Simulation summary

Q: What does DFT (PBEsol) give for MnCoNi6 [P4/mmm] (+1% uniaxial strain along [001])?
A: The electronic density of states near the Fermi level (within about 0.2 eV) is 1.174 states/eV per atom, the spin polarization near the Fermi level is -61.25 %, the largest single-site spin moment (m_max) is 3.224 μ_B, the energy relative to the unstrained structure is 0.647 meV/atom and the uniaxial stress (tension positive) is 1.832 GPa.

Task: estimate the DFT (PBEsol) result for TiSiO4 [No. 150].
Answer: calculated direct band gap 3.632 eV

Q: What does PET-OMat-S (machine-learned potential) give for Co7Cu3 [No. 156]?
A: The lowest ω_opt(Γ) (< 0 if imaginary) is 37.95 cm⁻¹.

Q: What does SevenNet-0 (machine-learned potential) give for Na3ScI6 [Fm-3m]?
A: The mean atomic volume is 41.8 Å3/atom.

Q: What does DFT (PBE) give for A7 Sb (+0.75% uniaxial strain along [0001])?
A: The cell parameter a is 4.371 Å, the unit cell dimension c is 11.58 Å, the D_calc is 6.333 g cm⁻³, the nearest-neighbor distance averaged over all atoms is 2.953 Å, the distance from antimony to the closest atom in its first coordination shell is 2.953 Å and the maximum distance from Sb to its first-shell neighbors is 2.953 Å.
Experiment gives unstrained Sb (R-3m) a density of 6.62 g/cm³ (as-cast). Experiment gives unstrained Sb (trigonal, R-3m) a = 4.307, c = 11.273 Å.

Task: estimate the LAK result for spinel Na2MoO4.
Answer: mean atomic volume 13.1 Å3/atom
In experiments on it, the volume is 13.50 Å³/atom (298 K, diffraction).

Q: What does PBE+D3 give for a sheet of SrBi2O4 (+1.5% biaxial strain in its plane)?
A: The mh* (harmonic average over directions) is 2.945 m_0.

Q: What does optB88-vdW give for Ca2MoFeSi2 [No. 115] (at 3 GPa)?
A: The net magnetic moment μ is 0.36 μB/atom.

Q: What does DFT (LDA) give for CuAu-ordered In0.5Ga0.5Sb (+1% biaxial strain in the (001) plane)?
A: The lowest ω_opt(Γ) (< 0 if imaginary) is 41.64 cm⁻¹.

Q: What does DFT (LDA) give for L10 AuCu (+1% biaxial strain in the (001) plane) (remark: without LO-TO splitting)?
A: The top zone-centre optical mode is 210 cm⁻¹.

Q: What does SevenNet-0 (machine-learned potential) give for BaSrIn2O5 [No. 9] (+1% uniaxial strain along [100])?
A: The mean atomic volume is 17.0 Å3/atom.

Q: What does PET-MAD-S 1.6 (machine-learned potential) give for HfWO5 [No. 107]?
A: The mean atomic volume is 19.1 Å3/atom.